Simulation summary

Calculations on Ba2LaRuO6 (space group R-3) with mTASK (remark: not the ground state) yield a maximum site-projected spin moment of 2.257 Bohr magnetons. Experiment gives Ba2LaRuO6 (P-1) an ordered moment of 1.96 μB (powder, for Ru, neutron diffraction).
With LDA, we obtain for a two-dimensional structure of MnTa2F12 (space group P-1) (2L) a net magnetic moment μ of 0.33 μB per atom.
With r²SCAN, we obtain for the point defect V_Cd⁰ (site 1 of 4) in Cd4SnS4Se (space group R3m) (pure-element reservoirs, 30-atom supercell) a defect formation energy of 1.18 eV.
With PBEsol, we obtain for the (110) face of SrCaPtAu (space group F-43m) (d_slab = 7.6 Å) (remark: doubtful) an average DOS within approximately ±0.2 eV of the Fermi level of 0.404 states/eV per atom.
With PBEsol, we obtain for BaCuS2 (space group P4/mmm) an average DOS within approximately ±0.4 eV of the Fermi level of 0.334 states/eV per atom, an arithmetic mean of the Voigt and Reuss shear moduli of 28.43 GPa, a Young's modulus E in the Hill approximation of 73.68 GPa, a second-order elastic constant C11 of 131.5 GPa, a second-order elastic constant C12 of 55.53 GPa and a second-order elastic constant C13 of 24.98 GPa.
Calculations on CuO (space group I4/m) with r²SCAN yield a calculated electronic band gap of 0.00 eV.
Calculations on a neutral Y interstitial in MgY2Cu2 (space group P4/mbm) (30-atom cell) with r²SCAN yield a maximum host-atom displacement of 0.936 Å.
With r2SCAN+rVV10, we obtain for the point defect Sr_Sc in ScAlO3 perovskite (1/8 substitution) an energy of substitution of 5.33 eV.